Computed values

## orthorhombic ReW3 (Immm)
r2SCAN meta-GGA results
volume per atom: 16 Å^3/atom

## trigonal ordered ZrS0.5Se1.5 (P3m1)
DFT-LDA results
remark: doubtful
average DOS within approximately ±0.2 eV of the Fermi level: 0.241 states/eV per atom

## MnZnTe2 (R-3m)
DFT (PBE) results
net magnetization: 1.0 Bohr magnetons per atom

## rock-salt LaSe (Fm-3m)
DFT-LDA results
average DOS within approximately ±0.2 eV of the Fermi level: 0.501 states/eV per atom
Fermi-surface average of vF: 8.413 10⁵ m/s
shear modulus (VRH average): 33.31 GPa
E_VRH: 88.19 GPa
elastic constant C11: 208.8 GPa
elastic constant C12: 20.82 GPa

## TiSi2O6 (C2), +1% uniaxial strain along [010]
rigid-ion Morse (force field) results
E(ε) − E(0): 0.243 meV per atom
σ_uniaxial (tensile > 0): 0.555 GPa

## monoclinic Br4Ti (C2/c)
PBE+D3(BJ) results
mh* (harmonic average over directions): 0.914 m₀

## tetragonal Na2NbO6Ta (P4/mmm)
PBE0@PBE results
calculated VBM–CBM gap: 4.4 eV

## orthorhombic LaSi2Zn2 (Imm2)
r2SCAN meta-GGA results
average DOS within approximately ±0.2 eV of the Fermi level: 0.245 states/eV per atom

## hexagonal AlGaIn2Se6 (P-6m2)
PBEsol+D3 results
volume per atom: 24 Å^3/atom

## orthorhombic Ge2MoSi2W (Cmmm), applied [100]–[010] shear of +2.25%
LAK results
average DOS within approximately ±0.2 eV of the Fermi level: 0.082 states/eV per atom
E(ε) − E(0): 4.221 meV per atom
τ: 4.156 GPa

## hexagonal N5Nb3Ti2 (P-6m2), +0.8% (0001) biaxial strain
DFT-LDA results
strain component in the direction normal to (0001): -0.256 %

## CuAlS2 (Amm2)
PET-MAD-S 1.6 (machine-learned potential) results
remark: doubtful: it includes the strain energy of another functional's geometry
E_form: -0.6 eV atom⁻¹

## tetragonal InPPt2Y (P4/nmm), under 15 GPa pressure
LDA+SOC results
calculated VBM–CBM gap: 0.0 eV

## orthorhombic AgBr3Cu2 (Cmcm)
DFT (PBEsol) results
volume per atom: 25 Å^3/atom

## tetragonal CaO6ZnZr2 (P4/mmm)
rigid-ion Morse (force field) results
bulk modulus: 183 GPa

## ZrTiV2Co4Si4 (Pm), -1% biaxial strain in the (001) plane
DFT (PBE) results
volume per atom: 13 Å^3/atom

## orthorhombic Hf2Ni3Si4 (Cmce), under biaxial strain of +3% in the (001) plane, other dimensions fixed
r2SCAN meta-GGA results
average DOS within approximately ±0.4 eV of the Fermi level: 0.395 states/eV per atom
E(ε) − E(0): 29.81 meV per atom
mean in-plane normal stress in the tension-positive convention: 11.24 GPa

## tetragonal O3W (P-42_1m), under uniaxial strain of +1% in the [110] direction
DFT (PBEsol) results
lowest optical phonon frequency at Γ (imaginary shown as negative): 30.03 cm-1

## trigonal AlAs5In4NSc (P3m1)
AM05 results
remark: doubtful: it includes the strain energy of another functional's geometry
E_form: -0.2 eV atom⁻¹

## MgSnO3 (R-3), on the lattice of MgTiO3
HSEsol results
calculated minimum direct band gap: 5.071 eV

## orthorhombic CdPbSSe (Pmm2)
DFT (PBEsol) results
remark: without LO-TO splitting
highest-frequency Γ mode without LO–TO splitting: 234 cm-1

## PdNiSi2 (Pmc21), +2% uniaxial strain along [001]
DFT (PBEsol) results
volume per atom: 13 Å^3/atom

## trigonal ordered Al0.5Ga0.5N (P3m1)
DFT-LDA results
calculated VBM–CBM gap: 3.1 eV

## In5N2P3 (Cm), -2% biaxial strain in the (11-20) plane
BLYP results
average DOS within approximately ±0.2 eV of the Fermi level: 0.076 states/eV per atom

## RhNi5Al6 (P4/mmm)
r2SCAN meta-GGA results
volume per atom: 12 Å^3/atom

## half-Heusler NiSiTi, under uniaxial strain of +0.8% in the [111] direction
HSEsol results
calculated VBM–CBM gap: 1.0 eV

## cubic ordered ZnTe0.75Se0.25 (P-43m)
optB88-vdW results
mh* (harmonic average over directions): 0.183 m₀

## cubic NTi (Fm-3m), in the HfN lattice
WC results
average DOS within approximately ±0.2 eV of the Fermi level: 0.567 states/eV per atom
Fermi-surface average of vF: 5.615 10⁵ m/s

## orthorhombic MnNi6Pt (Pmm2)
DFT (PBEsol) results
volume per atom: 11 Å^3/atom

## gamma-N4Si3
revPBE+D3(BJ) results
calculated VBM–CBM gap: 3.4 eV
measured: band gap 4.8 eV (cubic spinel, powder, soft X-ray absorption and emission spectroscopy)

## WC-type VN (P-6m2)
r2SCAN meta-GGA results
remark: doubtful: it includes the strain energy of another functional's geometry
E_form: -1.4 eV atom⁻¹
measured: VN (Fm-3m): formation enthalpy -52 kcal/mol (298 K)

## CuAl3 (C2/m), +2.4% uniaxial strain along [100], other dimensions held
EAM (force field) results
lowest optical phonon frequency at Γ (imaginary shown as negative): 142.7 cm-1